Simulation summary

ScV2O4 (space group R3m) | r2SCAN meta-GGA (remark: the magnetic order is undecided) | largest site-resolved magnetic moment: 2.00 μB | saturation magnetisation μ_0M_s: 0.30 T | magnetic energy difference ΔE = E_other − E_FM (lowest-energy other order): -72.4 meV per magnetic atom
CsV4C4 (space group Cmmm) | r2SCAN meta-GGA (remark: the magnetic order is undecided) | largest site-resolved magnetic moment: 0.29 μB | saturation magnetisation μ_0M_s: 0.11 T | absolute spin polarisation at the Fermi level: 9 % | magnetic energy difference ΔE = E_other − E_FM (lowest-energy other order): -1 meV per magnetic atom
orthorhombic MnP (space group Pnma) | r2SCAN meta-GGA | largest site-resolved magnetic moment: 2.25 μB | saturation magnetisation μ_0M_s: 0.00 T | absolute spin polarisation at the Fermi level: 0.00 % | magnetic energy difference ΔE = E_other − E_FM (lowest-energy other order): -26 meV per magnetic atom [experiment: ordered moment = 1.29 μB (for Mn), saturation moment per atom = 0.6 μB (B31, 2S per Mn from saturation magnetization)]
AlTiO3 (space group C2) | r2SCAN+U (remark: the magnetic order is undecided) | largest site-resolved magnetic moment: 0.70 μB | saturation magnetisation μ_0M_s: 0.22 T | magnetic energy difference ΔE = E_other − E_FM (lowest-energy other order): 0.0 meV per magnetic atom